{"formula": "Hf2GeSiO8", "sg": "I-4", "case": "-0.8% biaxial strain in the (001) plane", "xc": "DFT-PBEsol", "lattice constant a [Å]": 4.741, "lattice constant c [Å]": 10.48, "density [g/cm³]": 8.260, "mean distance to the nearest neighbour [Å]": 1.779, "shortest distance from Ge to its first shell of neighbours [Å]": 1.765, "longest distance from Ge to its first shell of neighbours [Å]": 1.765}
{"formula": "Cs2VMo3O12", "sg": "C2", "xc": "PBE+U", "lattice constant a [Å]": 12.29, "lattice constant b [Å]": 7.585, "lattice constant c [Å]": 7.170, "β of the conventional cell [°]": 122.5}
{"formula": "trigonal Hf2Sn2PtTe10", "sg": "P3m1", "xc": "rev-vdW-DF2", "density of states within about 0.4 eV of the Fermi level [states/eV per atom]": 0.401}
{"formula": "MgZnSSe", "sg": "R3m", "xc": "DFT-PBEsol", "elastic constant C33 [GPa]": 143.9, "elastic constant C44 [GPa]": 29.62}
{"formula": "orthorhombic Ti2SiGeO8", "sg": "Imm2", "xc": "HSE03", "calculated band gap [eV]": 2.91}
{"formula": "zinc-blende cobalt mononitride", "case": "ε = -3.6% along [111], all other strain components zero", "xc": "PET-OMAD-S (machine-learned potential)", "lowest optical phonon at the zone centre (negative if imaginary) [cm⁻¹]": 658.3}
{"formula": "cubic HgFeAl4Se8", "sg": "F-43m", "case": "(001)-plane biaxial strain: +2.25%", "xc": "DFT-HSE06", "calculated band gap [eV]": 1.87}
{"formula": "trigonal CdZnTe2", "sg": "P3m1", "case": "(0001)-plane biaxial strain: -0.75%", "xc": "bond-order (force field)", "energy relative to the unstrained cell [meV/atom]": 0.477, "mean in-plane stress, positive in tension [GPa]": -0.448}
{"formula": "orthorhombic LaTbFeO4", "sg": "Cmc2_1", "xc": "PBE+U", "energy of formation [eV per atom]": -3.12}
{"formula": "ReFePt2", "sg": "Pmmm", "case": "on the lattice of MnFePt2", "xc": "DFT-PBEsol", "density of states within about 0.4 eV of the Fermi level [states/eV per atom]": 1.153, "largest spin moment on one atom [μB]": 2.611}
{"formula": "hexagonal PbHgSeTe", "sg": "P6_3mc", "case": "(0001)-plane biaxial strain: +1.6%", "xc": "PBE+D3(BJ)", "strain normal to the (0001) plane [%]": -1.234}
{"formula": "GeSi7", "sg": "Pm", "case": "+2.4% uniaxial strain along [001]", "xc": "PET-MAD-S 1.6 (machine-learned potential)", "lowest optical phonon at the zone centre (negative if imaginary) [cm⁻¹]": 98.03}
{"formula": "HfTiO4", "sg": "P-421m", "case": "-1% uniaxial strain along [100]", "xc": "rev-vdW-DF2", "volume [Å³ per atom]": 11.4}
{"formula": "orthorhombic hafnium germanate", "sg": "Cmmm", "case": "(001)-plane biaxial strain: -3%", "xc": "HSE06@PBE", "calculated smallest direct gap [eV]": 3.685}
{"formula": "orthorhombic ZrWMo2S8", "sg": "Pmm2", "case": "-1% [100] uniaxial strain", "xc": "PBE+D3(BJ)", "energy relative to the unstrained cell [meV/atom]": 1.158, "uniaxial stress, positive in tension [GPa]": -1.965}
{"formula": "cubic BST 50/50", "sg": "Fm-3m", "case": "ε = +3% along [111], all other strain components zero", "xc": "DFT-HSE06", "calculated band gap [eV]": 3.17, "measured": "Ba0.5Sr0.5TiO3 (alloy, Pm-3m): optical gap 3.05 eV (film, spin-coated at 5500 rpm on Si(100), annealed 850 C, reflectance Tauc plot)"}
{"formula": "triclinic Ag2ZnHgAs2S6", "sg": "P1", "xc": "PET-OMat-S (machine-learned potential)", "energy of formation [eV per atom]": -0.22}
{"formula": "PtCoNiSi6", "sg": "Imm2", "xc": "revPBE", "remark": "doubtful: it includes the strain energy of another functional's geometry", "energy of formation [eV per atom]": -0.36}
{"formula": "B1 lanthanum monoarsenide", "case": "pressure: 1 GPa", "xc": "DFT-PBEsol", "calculated band gap [eV]": 0.00}
{"formula": "monoclinic zinc tin trioxide", "sg": "C2/m", "xc": "DFT-PBE", "remark": "doubtful: it includes the strain energy of another functional's geometry", "energy of formation [eV per atom]": -1.31}
{"formula": "monoclinic Sn2PbSi5", "sg": "Pm", "case": "(001)-plane biaxial strain: +3.6%", "xc": "DFT-PBE", "calculated band gap [eV]": 0.00}
{"formula": "rhombohedral Li2SnWTe6", "sg": "R3", "xc": "rSCAN", "calculated band gap [eV]": 0.00}
{"formula": "MnCoSSe", "case": "freestanding sheet", "xc": "DFT-PBEsol", "density of states within about 0.2 eV of the Fermi level [states/eV per atom]": 0.690}
{"formula": "TlGaPAs", "sg": "P3m1", "case": "-1% uniaxial strain along [0001]", "xc": "MACE-MPA-0 (machine-learned potential)", "volume [Å³ per atom]": 25.7}
{"formula": "GeSi3", "sg": "R3m", "case": "+3% biaxial strain in the (0001) plane", "xc": "DFT-PBE", "energy relative to the unstrained cell [meV/atom]": 22.02, "mean in-plane stress, positive in tension [GPa]": 5.250}
{"formula": "tetragonal BaSrNb2O6", "sg": "P4/mmm", "xc": "DFT-PBEsol", "volume [Å³ per atom]": 13.3}
{"formula": "titanium(IV) oxide(B)", "case": "pressure: 6 GPa", "xc": "DFT-r2SCAN", "volume [Å³ per atom]": 11.6, "measured": "TiO2 (P42/mnm) at ambient pressure: volume 10.41 Å³/atom (diffraction)"}
{"formula": "trigonal PdAl2Ge2", "sg": "P-3m1", "xc": "DFT-PBEsol", "density of states within about 0.2 eV of the Fermi level [states/eV per atom]": 0.329}
{"formula": "monoclinic HfPtS2Se2", "sg": "P2/m", "xc": "r²SCAN+rVV10", "calculated smallest direct gap [eV]": 0.974}
{"formula": "rhombohedral Fe2HfTiO6", "sg": "R3", "case": "pressure: 4.5 GPa", "xc": "DFT (LDA)", "net moment [μB per atom]": 0.00}
{"formula": "trigonal Sn2S3Se", "sg": "P3m1", "case": "(0001)-plane biaxial strain: -1.2%", "xc": "PBEsol+D3", "hole mass (harmonic mean over directions) [m_e]": 0.503}
{"formula": "SiGe", "sg": "R3m", "xc": "DFT-PBE", "volume [Å³ per atom]": 22.5}